Computed values

Cs2WO2S2 (space group C2/c) / DFT (r2SCAN) (remark: doubtful) / hole conductivity effective mass (directional harmonic mean): 2.600 m₀
SrIrNiB2 (space group I-4m2) / DFT (r2SCAN) / lowest ω_opt(Γ) (< 0 if imaginary): 105.6 cm^-1
AgGeIn₂Sr (space group I4mm) / optB88-vdW / mean density of states in a window of roughly ±0.2 eV centred on E_F: 0.252 states/eV per atom
CoPd5 (space group P-62m) / EAM (force field) / lowest ω_opt(Γ) (< 0 if imaginary): 91.95 cm^-1
Al₃Ni₂ (space group Immm), +2% biaxial strain in the (100) plane / DFT (r2SCAN) (remark: without LO-TO splitting) / highest-frequency Γ mode without LO–TO splitting: 345 cm^-1
CuNiSb (space group F4̄3m) / PBEsol+DMFT / largest long-lived d-shell local moment in the paramagnetic state: 0.053 μB / largest unscreened (instantaneous) d-shell local moment: 0.942 μB / ratio of the quasiparticle effective mass to the band mass: 1.151
N₄Sc₂SnZn (space group Pm) / WC (remark: doubtful: it includes the strain energy of another functional's geometry) / formation enthalpy: -0.87 eV atom⁻¹
CoFeSi₂Sr (space group I4̄m2), +0.75% biaxial strain in the (001) plane / DFT (PBEsol) / calculated E_g: 0.00 eV
La2AgAuIn2Ga4 (space group C2) / hybrid DFT (HSE06) / atomic volume: 22.3 Å^3/atom
AsCuNi (space group P4/nmm) / SevenNet-l3i5 (machine-learned potential) (remark: doubtful: it relaxed to a cell whose proportions differ from the given one's by over 8%; without LO-TO splitting) / highest-frequency Γ mode without LO–TO splitting: 260 cm^-1
N₅NbTa₂V₂ (space group P3m1) / DFT (PBEsol) / mean density of states in a window of roughly ±0.2 eV centred on E_F: 0.108 states/eV per atom / Voigt–Reuss–Hill shear modulus: 247.4 GPa / VRH-averaged elastic modulus E: 600.0 GPa / single-crystal elastic constant C11: 635.8 GPa / single-crystal elastic constant C12: 203.2 GPa / single-crystal elastic constant C13: 149.9 GPa
Al₂INaS₃ (space group Cm), -2.25% biaxial strain in the (001) plane / DFT (PBEsol) / strain energy E_s: 5.553 meV per atom / average of the two in-plane principal stresses (tension taken as positive): -1.566 GPa
LaZnSi (space group P-6m2) / DFT (r2SCAN) / unit cell dimension a: 4.209 Å / lattice constant c: 4.422 Å / calculated density: 5.686 g/cm3 / mean distance to the closest neighbouring atom: 2.715 Å / mean bond length at the Si site for 3-fold coordination: 2.430 Å
PdV₂ (space group P4/nmm), at 2 GPa / hybrid DFT (HSE06) / atomic volume: 13.5 Å^3/atom
ZrS2 (space group C2/m) / SCAN+rVV10 / atomic volume: 23.1 Å^3/atom
Al₃As₂InN₂ (space group Cm) / DFT (LDA) / mean density of states in a window of roughly ±0.2 eV centred on E_F: 0.114 states/eV per atom
Ba3As2Sb (space group P-62m) / PET-OMAD-S+D3(BJ) (machine-learned potential) / lowest ω_opt(Γ) (< 0 if imaginary): 51.05 cm^-1 / average lattice thermal conductivity at 300 K: 1.458 W/(m K) / phonon thermal conductivity perpendicular to the c-axis at 300 K: 1.511 W/(m K) / lattice thermal conductivity parallel to c (300 K): 1.350 W/(m K) / average lattice thermal conductivity of the isotopically pure crystal at 300 K: 1.460 W/(m K)
NbIn3 (space group I4/mmm) / PET-OMat-S (machine-learned potential) (remark: without LO-TO splitting) / highest-frequency Γ mode without LO–TO splitting: 162 cm^-1
C₄NbW₃ (space group Cmm2) / DFT (r2SCAN) / λ_e-ph: 0.360 / electron mean free path at 300 K: 8.300 nm
Nb3Mo2Pd (space group P4/mmm) / revTPSS / calculated E_g: 0.00 eV
Na₃Se₄Ta (space group I4̄2m) / HISS / CBM effective mass: 0.95 m₀
Fe₆InPb₅ (space group Imm2) / DFT (r2SCAN) / atomic volume: 20.2 Å^3/atom
As₂CdO₆Pb (space group R3), on the lattice of CdSb2PbO6 / DFT (r2SCAN) / mean distance to the closest neighbouring atom: 1.878 Å / As-site bond length averaged over the 3 nearest neighbours: 1.804 Å
Ba2V2O7 (space group C2/m) / DFT (r2SCAN) / atomic volume: 18.3 Å^3/atom
Mo₂Nb (space group Cmcm), at 4 GPa / DFT (r2SCAN) (remark: without LO-TO splitting) / highest-frequency Γ mode without LO–TO splitting: 270 cm^-1
BrClIRh (space group C2) / HSE06+D3 / atomic volume: 28.1 Å^3/atom
AlO₆Sr₂Zr (space group Fm3̄m) / hybrid DFT (HSE06) / formation enthalpy: -2.95 eV atom⁻¹
Ni₅SbSn (space group P4/mmm) / DFT (PBEsol) (remark: without LO-TO splitting) / highest-frequency Γ mode without LO–TO splitting: 262 cm^-1
F₆WY (space group Fm3̄m) / SevenNet-0 (machine-learned potential) / bulk elastic modulus: 85 GPa
CGe₃Pb₄ (space group Amm2) / DFT (LDA) / atomic volume: 28.9 Å^3/atom
SrO2 (space group Pna21), on the lattice of CaO2 / CAM-B3LYP / frequency of the highest optical mode at Γ in the computed cell: 1065 cm^-1
full-Heusler AlCo₂Fe / MVS / magnetic moment: 1.35 μ_B/atom; vs experimental value: saturation moment per atom 1.317 μB